trigonal GaInBP3(11-20) surface [P3m1], 7.5 Å thin film / GGA-PBEsol / CBM depth below vacuum: 4.3 eV
tetragonal AlInCs2Br4Cl2 [I4/mmm] / GGA-PBE / hole conductivity effective mass (directional harmonic mean): 0.879 mₑ / highest zone-center phonon frequency of the computed cell: 346.6 cm-1
La2YS3 [Immm] / LDA (VWN) / density of states within about 0.4 eV of the Fermi energy: 0.539 states/eV per atom
Be2Al3GaO8 [Pm], neutral O vacancy (site 5 of 8), 42-atom cell / GGA-PBE / mean radial shift ⟨Δr⟩ of the defect's first neighbours (negative if inward): 0.045 Å / maximum host-atom displacement Δr_max: 0.240 Å
cubic ZnMn(110) surface [Pm-3m], 6.2 Å thin film / GGA-PBEsol / density of states within about 0.2 eV of the Fermi energy: 0.876 states/eV per atom / DOS spin polarization near E_F: -55.64 % / max. atomic spin moment m_s: 3.390 Bohr magnetons
cubic Ni [Fm-3m] / revPBE / density of states within about 0.2 eV of the Fermi energy: 1.607 states/eV per atom / Fermi velocity averaged over the Fermi surface: 2.956 10⁵ m/s / DOS spin polarization near E_F: -79.59 % / max. atomic spin moment m_s: 0.689 Bohr magnetons [measured: ordered moment = 0.6 μB (for Ni, reduced to saturation at 0 K)]
triclinic NaH2As3O9 [P-1] / HSE06@PBE / calculated largest energy gap near the Fermi level: 4.700 eV / calculated ε(lowest unoccupied) − ε(highest occupied): 4.700 eV
tetragonal perovskite TiPbO3, lead-site indium, In doping level: 25% / r²SCAN / calculated largest energy gap near the Fermi level: 0.783 eV / calculated ε(lowest unoccupied) − ε(highest occupied): 0.457 eV
tetragonal FeS [P4/nmm], isolated sheet, thickness 1 layer / PBE+D3(BJ) / average distance from each atom to its closest neighbor: 2.161 Å / thickness between the outermost atoms: 2.446 Å / a-axis lattice constant: 3.563 Å
monoclinic SnHfSe4 [C2/m] / PBE+D3(BJ) / avg. interlayer spacing: 6.014 Å
K2Na2H4SeS3 [Cm] / PBE0+D3(BJ) (remark: doubtful: it includes the strain energy of another functional's geometry) / energy relative to the composition-weighted average of KNaH2S2 and KNaH2Se2 in their Pm forms: -1.134 meV/atom
monoclinic PdTi2ZrSi4 [Pm] / GGA-PBE / density of states within about 0.4 eV of the Fermi energy: 0.623 states/eV per atom
monoclinic Co4ZrCaSi4(010) surface [C2/m], 3.8 Å thin film / SevenNet-l3i5 (machine-learned potential) / surface energy γ: 1.9 J m-2
orthorhombic WTaSi4(010) surface [Cmmm], 8.0 Å thin film / GGA-PBE / density of states within about 0.2 eV of the Fermi energy: 0.391 states/eV per atom
monoclinic Sc4O3Se2S [C2] / GGA-PBE / volume: 17 Å3/atom
Fe, (111) slab, ~8 Å thick, outermost Fe replaced by Ag / GGA-PBE / density of states within about 0.2 eV of the Fermi energy: 0.783 states/eV per atom / max. atomic spin moment m_s: 2.621 Bohr magnetons
Y2ScInN4 [Cm] / GGA-PBE / hole conductivity effective mass (directional harmonic mean): 0.565 mₑ / shear modulus (VRH average): 93.98 GPa / modulus of elasticity (Hill average): 235.2 GPa
hexagonal InCsO2 [P63/mmc] / GGA-PBEsol / calculated direct gap E_g,dir: 2.099 eV
tetragonal ZnMgO2 [P4/mmm] / GGA-PBE / ρ: 5.100 g/cm^3 / average distance from each atom to its closest neighbor: 2.144 Å / average nearest-neighbor distance around Mg (CN = 6): 2.148 Å / average nearest-neighbor distance around Zn (CN = 6): 2.148 Å
trigonal In3PAs2(11-20) surface [P3m1], 4.3 Å thin film / GGA-PBE / average distance from each atom to its closest neighbor: 2.570 Å / distance between the top and bottom atomic planes of the slab: 2.811 Å / smallest interatomic separation: 2.511 Å
trigonal GaInS2 [P-3m1], isolated sheet, thickness 1 layer / PBE+D3(BJ) / hole conductivity effective mass (directional harmonic mean): 3.483 mₑ
tetragonal Fe2PBr [P4mm] / rev-vdW-DF2 / formation enthalpy: -0.1 eV/atom
tetragonal ZnGeP2 [P-4m2], phosphorus-site sulfur, 1 in every 16 substituted / PW91 (remark: doubtful: it includes the strain energy of another functional's geometry) / substitution energy: 0.0 eV
Hf2Ti3CN4 [R-3m], V substituting for Ti (site 2 of 2), 1 in 12 / r²SCAN / a-axis lattice constant: 3.108 Å / c-axis lattice parameter: 37.61 Å / average distance from the dopant site to its 6 nearest neighbors: 2.155 Å / lattice volume change on a per-atom basis: -0.421 %